r2SCAN meta-GGA gives La2CoIr3Ge4 in P-4m2, #115 a volume per atom of 18.5 A^3/atom.
r2SCAN meta-GGA predicts that BaCd(SeO4)2 in R-3, #148 has a number of 5p electrons per barium atom in filled states of 6.0, a Ba 5p-band center vs. VBM (occupied states) of -10.10 eV, a number of 4d electrons per cadmium atom in filled states of 9.9, a Cd 4d-band center vs. VBM (occupied states) of -5.47 eV, a number of 4p electrons per selenium atom in filled states of 1.4 and a Se 4p-band center vs. VBM (occupied states) of -4.99 eV.
r2SCAN meta-GGA predicts that Zr2CuSi4 in Cmcm has a shear modulus of 98.2 GPa, an E of 237 GPa, a Poisson's ratio σ of 0.21, a density of 5.31 g/cm³, a bulk modulus B of 133 GPa and a universal anisotropy index A^U of 0.38.
r2SCAN meta-GGA gives LaY2In2 in P-1, #2 an average Bader volume of La of 27.7 Å^3, an average Bader volume of Y of 23.0 Å^3 and an average Bader volume of In of 38.7 Å^3.
r2SCAN+U gives KLiPuBr6 in P-31c, #163 a distance to the convex hull of 14 meV per atom and a density of 4.05 g/cm³.
r2SCAN+U predicts that KCe(SO4)2·H2O in P21/c, #14 has a volume per atom of 13.1 A^3/atom. Experimentally, it has a volume of 13.23 Å³/atom (293 K, diffraction).
r2SCAN meta-GGA predicts that Ir2GeSi in P21/c has a shear modulus of 84.3 GPa, an E of 223 GPa, a Poisson's ratio σ of 0.32, a density of 13.6 g/cm³, a bulk modulus B of 199 GPa and a universal anisotropy index A^U of 0.77.
r2SCAN shifted to the HSE06 gap predicts that NaGe3P3 in Pmc21 has a refractive index along the a axis at 589 nm of 3.49, a refractive index along the b axis at 589 nm of 3.33 and a n_c(589 nm) of 3.49.
HSE06 hybrid DFT predicts that BaGaAlS4 in P4/nbm, #125 has a computed E_g^dir of 4.18 eV and a computed E_g^SOC of 3.77 eV.
r2SCAN+U predicts that SrCo2SbF8 in P-1, #2 has a shear modulus of 26.0 GPa, an E of 68.2 GPa, a Poisson's ratio σ of 0.31, a density of 4.80 g/cm³, a bulk modulus B of 54.9 GPa and a universal anisotropy index A^U of 1.1.
r2SCAN+U shifted to the HSE06 gap predicts that UMoO5 in C2/c, #15 has a refractive index extrapolated to infinite wavelength of 3.40, an electronic part of the relative permittivity (ε_el) of 11.6, a n(589 nm) of 1.93, a birefringence in the long-wavelength limit of 1.649, a birefringence at 589 nm of 1.970 and a direct absorption onset at α = 1 μm⁻¹ of 0.75 eV.
r2SCAN+SOC predicts that Na5CuO4 in P4/nmm, #129 has a spin splitting of the valence band of 0.00 meV, a valence-band spin-splitting constant of 0.00 eV Å, a spin-splitting energy ΔE (CB) of 0.00 meV and a spin-splitting coefficient α for conduction electrons of 0.00 eV Å.
r2SCAN meta-GGA predicts that SrPdCr2O8 in P-3, #147 has a depth of the other spin channel's band edge below the valence band maximum of 0.62 eV and an energy separation between the spin-up and spin-down conduction band minima of 0.51 eV.
r2SCAN meta-GGA gives Ca2Rh5AlSi2 in P4/mbm a volume per atom of 15.7 A^3/atom.
r2SCAN meta-GGA predicts that MgAgAs in F-43m has a percentage of solar radiation absorbed by an opaque slab of 63 %, a visible light transmission (VLT) through a 10 nm film of 39 % and an interband ε_2 averaged over 800–2500 nm of 3.9.
r2SCAN meta-GGA gives ScSi in Pnma a Re(ε) at 633 nm of 5.7 and an optical dielectric constant (imaginary part, 633 nm) of 16.